Calculations on Lu4SO7 (Cm) with DFT-HSE06 yield a computed bandgap of 4.69 eV.

With SOGGA11, we obtain for Pt3CuNiAl3 intermetallic (I4mm) a computed bandgap of 0.00 eV.

Calculations on MgZnS2 (Pnma) with DFT-HSE06 yield a computed bandgap of 3.65 eV.

Calculations on the (001) surface of FeCu8 (I4/mmm) (7.1 Å film) with DFT-HSE06 (remark: not the ground state) yield a computed bandgap of 0.00 eV.

With HSE06@PBE, we obtain for ordered CdSe0.25S0.75 (P-43m) a computed bandgap of 1.85 eV.

With DFT-HSE06, we obtain for the (010) facet of In4GaPAs4 (Cm) (8.4 Å slab) a computed bandgap of 1.63 eV.

Calculations on the (100) facet of palladium telluride (Pd3Te2) (Cmcm) (3.9 Å slab) with DFT-r2SCAN yield a computed bandgap of 0.00 eV.

With vdW-DF3-opt1, we obtain for La10ZnAgPb6 (P-31m) a computed bandgap of 0.00 eV.

Experimentally, bulk ScNbO4 (monoclinic wolframite-type, P2/c) has a band gap of 4.8 eV (powder, UV-vis diffuse reflectance). With r²SCAN+D3(BJ)-ATM, we obtain for the (010) facet of scandium niobium oxide (ScNbO4) (C2/c) (5.2 Å slab) (remark: doubtful: the cells may differ in a second way, such as a distortion that only some of them made, so their differences needn't come from the stated change) a computed bandgap of 4.07 eV.

With DFT-HSE06, we obtain for the (100) facet of PtSiS (Pca2_1) (11.5 Å slab) (remark: doubtful: the k-points may have missed a band edge, or a crossing of bands) a computed bandgap of 0.73 eV.

With DFT (LDA), we obtain for a sheet of Ca2SCl2 (R-3m) (layer count 2) a computed bandgap of 3.57 eV.

With OFR2, we obtain for W3SeS (Cmcm) a computed bandgap of 0.00 eV.